Computed values

PBE run on BaBeSe2 (C2/c) finished: mass per unit volume = 4.87 g cm⁻³, energy relative to the most stable decomposition products = 66 meV atom⁻¹, E_coh per atom = 4.09 eV per atom
r2SCAN+rVV10 run on KAcTi2O6 (R3m) finished: V/N = 12.1 Å3/atom
r2SCAN+D4 run on P2S19 (R3) finished: V/N = 30.2 Å3/atom
PBE run on HoRhGa2 (Cmcm) finished: formation energy from the elements = -0.78 eV per atom
r2SCAN+rVV10 run on Fe2Ga7N9 (P31m) finished: calculated lowest direct bandgap = 2.01 eV
r2SCAN+rVV10 run on NiBi2 (Pbcm) finished: V/N = 24.0 Å3/atom
r2SCAN run on TaPb2 (I4/mmm) finished: formation energy from the elements = 0.80 eV per atom
r2SCAN+rVV10 run on Cs2TlBiSb2 (R3m) finished: calculated band-gap energy = 0.00 eV
PBE run on KLi2FeO4 (I-42m) finished: V/N = 12.8 Å3/atom
r2SCAN run on V4C2N (P6_3/mmc) finished: V/N = 9.7 Å3/atom
DD-r2SCANH with spin-orbit coupling run on LiAuCl2 (P4_2/mcm) finished: calculated band-gap energy = 4.91 eV
PBEsol+DMFT at 600 K, paramagnetic run on K3Ru2O8 (R-3m), double counting: following, kelvin: 600 finished: DMFT spectral gap in the paramagnetic state = 0.0 eV, maximum single-axis long-lived local moment of the paramagnetic phase from DMFT = 0.9 Bohr magnetons, maximum DMFT instantaneous local moment √⟨m_z²⟩ = 1.81 Bohr magnetons
r2SCAN+U run on CoO(OH) (Pnma), spin-paired calculation finished: mass per unit volume = 5.39 g cm⁻³; vs measured: CoO(OH) (heterogenite, R-3m): density 4.931 g/cm³ (calculated from X-ray cell)
r2SCAN+rVV10 run on CuFeCl6 (R3) finished: mass per unit volume = 3.10 g cm⁻³, energy relative to the most stable decomposition products = 29 meV atom⁻¹, E_coh per atom = 2.99 eV per atom
r2SCAN+U+rVV10 run on Tl2CoI4 (P21) finished: V/N = 38.8 Å3/atom
r2SCAN+rVV10 run on Mn6As2Se3 (R3m) finished: formation energy from the elements = -0.64 eV per atom
r2SCAN+D4 run on C2H7As (Cmc21) finished: net magnetization = 0.00 μB per atom
PBE run on Si(CN2)2 (P-4n2) finished: net magnetization = 0.00 μB per atom
HSE06 run on Li5(HF2)F4 (C2) finished: V/N = 8.6 Å3/atom
PBE run on Sr2FeTaO6 (I4/m) finished: V/N = 12.8 Å3/atom; vs measured: Sr2FeTaO6 (P21/c): volume 12.57 Å³/atom (diffraction)
HSE06 run on FeScF6 (Fm-3m) finished: calculated band-gap energy = 5.72 eV
PBEsol+DMFT at 600 K, paramagnetic run on Sr4Fe4O11 (Cmmm), double counting: following, kelvin: 600 finished: DMFT band gap in the paramagnetic phase = 0.4 eV, maximum single-axis long-lived local moment of the paramagnetic phase from DMFT = 4.5 Bohr magnetons, maximum DMFT instantaneous local moment √⟨m_z²⟩ = 4.54 Bohr magnetons
r2SCAN+rVV10 run on K3BP2 (R-3m) finished: mass per unit volume = 1.87 g cm⁻³, energy relative to the most stable decomposition products = 23 meV atom⁻¹, E_coh per atom = 3.22 eV per atom; vs measured: K3BP2 (monoclinic): density 1.802 g/cm³ (single crystal, X-ray density)
r2SCAN+rVV10 run on Rb2K2Nb4V2O17 (P-3m1) finished: B0 = 70 GPa
r2SCAN run on KNi2P (P63/mmc) finished: net magnetization = 0.00 μB per atom
r2SCAN+D4 run on C6H4NBr2Cl (Pnma) finished: mass per unit volume = 2.35 g cm⁻³, energy relative to the most stable decomposition products = 286 meV atom⁻¹
PBEsol run on Th2Ni2I (P6_3/mmc) finished: isochoric thermal pressure coefficient γV at 300 K calculated with PBEsol = 1.89 MPa/K
r2SCAN+rVV10 run on SrPdF4 (P42/mmc) finished: V/N = 16.9 Å3/atom
PBE run on LaB6 (Pm-3m) finished: elastic shear modulus = 129.8 GPa, E-modulus = 312 GPa; vs measured: Young's modulus 479 GPa (298 K)
HSE06 run on HgCoSe2 (I-42d) finished: calculated lowest direct bandgap = 2.10 eV
r2SCAN+U run on Na3FeO4 (I-42m) finished: largest local moment = 2.40 Bohr magnetons, μ_0M_s = 0.00 T, magnetic energy difference ΔE = E_other − EFM (lowest-energy other order) = -1.9 meV per magnetic atom
HSE06 run on ordered Ba0.5Sr1.5PBr (Cm) finished: calculated band-gap energy = 2.19 eV